calcite-type FeBO3 (R-3c)
functional: r²SCAN+U fit to orders
width of the magnon spectrum from mapping the energies of magnetic orders onto a spin model: 43 meV
Curie–Weiss temperature ΘCW from exchange parameters fitted to magnetic orderings: -460 K
spin-wave velocity (total-energy mapping): 15.9 km s⁻¹
Néel temperature in the mean-field approximation from a fit to the energies of magnetic configurations: 413 K

NaNbB2O6 (C2/c)
functional: r2SCAN
volumetric mass density: 4.13 g/cm^3
ΔE vs. competing phases: 95 meV atom⁻¹
energy of cohesion: 6.27 eV atom⁻¹

orthorhombic magnesium molybdenum boride Mg₃Mo₂B₆ (Cmmm)
functional: r2SCAN
total magnetic moment per atom: 0.00 μB/atom

orthorhombic intermetallic Th₄Ni₃Pt (Pmc2₁)
functional: r2SCAN
volumetric mass density: 12.02 g/cm^3
ΔE vs. competing phases: 14 meV atom⁻¹
energy of cohesion: 6.03 eV atom⁻¹
Fermi-level density of states: 0.70 per eV per atom

monoclinic CaI₂O₈ (P2)
functional: r2SCAN
mean atomic volume: 14.3 A^3/atom

orthorhombic thallium tantalum selenide TlTaSe₃ (Pnma)
functional: r²SCAN+rVV10
volumetric mass density: 8.05 g/cm^3
ΔE vs. competing phases: -12 meV atom⁻¹
energy of cohesion: 4.52 eV atom⁻¹

trigonal intermetallic Cs₂HgSn (P3₁21)
functional: r2SCAN
calculated energy band gap: 0.65 eV

trigonal potassium cobalt oxide KCoO₂ (P3₂21)
functional: r²SCAN+U
mean atomic volume: 15.5 A^3/atom
experimental value: KCoO2 (P4/nmm): volume 14.36 Å³/atom (diffraction)

Cs4Th3O8 (R-3m)
functional: PBE
mean atomic volume: 23.5 A^3/atom

hexagonal intermetallic HoRhIn (P6̄2m)
functional: r2SCAN
remark: 4f levels left out
calculated energy band gap: 0.00 eV

GeAsH (P3m1)
functional: r²SCAN+rVV10
calculated energy band gap: 1.80 eV

orthorhombic potassium oxide K₂O (Imma)
functional: HSE06
mean atomic volume: 43.8 A^3/atom
experimental value: K2O (Fm-3m): volume 22.22 Å³/atom (diffraction)